## Cd2SeTe (space group Pmn21), Bi_Te, 12.5% Bi doping
HSEsol results
calculated widest gap near the Fermi level: 0.266 eV
calculated gap between filled and empty levels: 0.266 eV
net spin moment of the cell: 0.999 μB
largest spin moment on one atom: 0.390 μB

## Co3Ag (space group I4/mmm), (100) surface, 7.4 Å film
EAM (force field) results
surface energy: 1.6 J/m²

## MoSSe (space group P63mc)
AM05 results
calculated band gap: 0.7 eV
expt.: MoSSe (P3m1): band gap = 1.96 eV (film, 1 layer, 13 K, scanning tunnelling spectroscopy)

## AlCuPt2 (space group P4/mmm), Va_Cu (q = 0), 32-atom supercell, referenced to the pure elements
PET-OMAD-S (machine-learned potential) results
formation energy: 1.2 eV

## InHg2 (space group I4/mmm)
LDA (VWN) results
density of states within about 0.2 eV of the Fermi level: 0.346 states/eV per atom
mean Fermi velocity: 12.89 10⁵ m/s

## W6Mo (space group C2/m), (110) surface, 13.0 Å film
r2SCAN results
density of states within about 0.2 eV of the Fermi level: 0.609 states/eV per atom

## phenacite-type germanium(IV) nitride, (0001)-oriented surface, 6.2 Å thick film
LDA results
ionization potential: 6.3 eV

## ZrHfBa2O6 (space group Fm-3m), Va_Hf (q = 0), 40 atoms/cell
r2SCAN+rVV10 results
calculated widest gap near the Fermi level: 4.171 eV
calculated gap between filled and empty levels: 0.000 eV

## PtNi3GeSi3 (space group Pm)
PET-OMat-S (machine-learned potential) results
formation energy: -0.5 eV per atom

## TiWBSe (space group P-6m2), neutral W vacancy, 32-atom cell
PBEsol results
mean outward shift of the defect site's first shell of neighbours: -0.050 Å
largest shift of a host atom: 0.131 Å

## Al4InSb5 (space group Cm), Va_Al (q = 0) (site 1 of 4), 30 atoms/cell
PBE results
remark: doubtful
net spin moment of the cell: 0.998 μB

## cubic gallium(III) antimonide, (110)-oriented surface, 4.3 Å thick film
PBEsol results
calculated band gap: 0.9 eV
expt.: bulk GaSb (F-43m): band gap = 0.8 eV (80 K, optical absorption edge)

## NbW3 (space group Cmmm), (010) surface, 6.7 Å film
PBE results
remark: doubtful: it includes the strain energy of another functional's geometry
surface energy: 3.1 J/m²

## CuCo (space group P-6m2), (11-20)-oriented surface, 7.4 Å thick film
PBE results
remark: doubtful
spin polarisation near the Fermi level: -71.16 %

## PtFeSi4 (space group R-3m), (11-20)-oriented surface, 7.6 Å thick film
PET-OMat-S (machine-learned potential) results
surface energy: 1.4 J/m²

## GaAl5P6 (space group P1), neutral O interstitial, 48-atom cell, from the pure elements
r2SCAN results
formation energy: -1.9 eV

## Sr3BaF4Cl4 (space group I4mm)
PBE results
bulk modulus: 45 GPa

## Al2ScLaO6 (space group Imm2), Sn_Al, 1/8 substitution
r2SCAN results
net spin moment of the cell: 1 μB
largest spin moment on one atom: 0.456 μB

## alpha-cristobalite SiO2 (space group P41212), (100) surface, 10.1 Å film
PBE0@PBE results
ionization potential: 8.5 eV
expt.: SiO2 (amorphous): ionisation energy = 9.4 eV

## GeSiN2O (space group Cm)
PBE results
lattice constant a: 5.687 Å
lattice constant b: 9.199 Å
lattice constant c: 5.047 Å
density: 3.640 g/cm³
mean distance to the nearest neighbour: 1.730 Å
β of the conventional cell: 90.52 °

## ZnCoTe2 (space group P-3m1)
PBEsol results
lattice constant a: 4.188 Å
lattice constant c: 5.153 Å
density: 8.051 g/cm³
mean distance to the nearest neighbour: 2.618 Å
shortest distance between two atoms: 2.576 Å

## RbO3Cl (space group R3m), (11-20)-oriented surface, 12.1 Å thick film
PBE results
surface energy: 0.1 J/m²

## Co2Ni3Al5 (space group Cmmm), neutral Al-on-Ni antisite (site 1 of 2), 40-atom cell
PBE results
density of states within about 0.4 eV of the Fermi level: 0.467 states/eV per atom

## Co12IrFe (space group R-3)
revTPSS results
remark: doubtful: it includes the strain energy of another functional's geometry
formation energy: 0.0 eV per atom

## TiTaNbC3 (space group I4mm), Mo substituting for Ta, 1 in 5
LDA results
density of states within about 0.4 eV of the Fermi level: 0.327 states/eV per atom

## InScN2 (space group R-3m)
LAK results
calculated band gap: 2.5 eV

## Ge6Si (space group C2/m), Ga_Si, 25% Ga doping
rSCAN results
calculated widest gap near the Fermi level: 0.240 eV
calculated gap between filled and empty levels: 0.000 eV

## Mo3B2 (space group P4/mbm), B_i (q = 0), B-rich case, periodic cell with 30 atoms
PBE results
formation energy: 2.8 eV

## alpha-gallia
LDA results
calculated band gap: 2.3 eV
expt.: band gap = 5.1 eV (α, corundum)

## AuCu3Sn4 (space group P-3m1)
PET-MAD-S 1.6 (machine-learned potential) results
formation energy: 0.0 eV per atom

## Zr2Sc4VTe2 (space group Amm2)
PET-MAD-S 1.6 (machine-learned potential) results
shear modulus (Hill average): 37.40 GPa
Young's modulus (Hill average): 95.26 GPa
highest zone-centre vibration of the computed cell: 277.8 cm⁻¹
energy of mixing from Zr6VTe2 and Sc6VTe2 in the P-62m structure: -27.45 meV/atom
Poisson's ratio (Hill average): 0.273
longitudinal speed of sound in a polycrystal: 4.668 km/s

## Re3Al (space group Fm-3m)
MS2 results
volume: 14 Å³ per atom